C9H9NO2S (P-1): theory against experiment

Volume
- calculated, r2SCAN+rVV10: 9.81 Å³/atom
- lab: 10.60 Å³/atom (296 K, diffraction)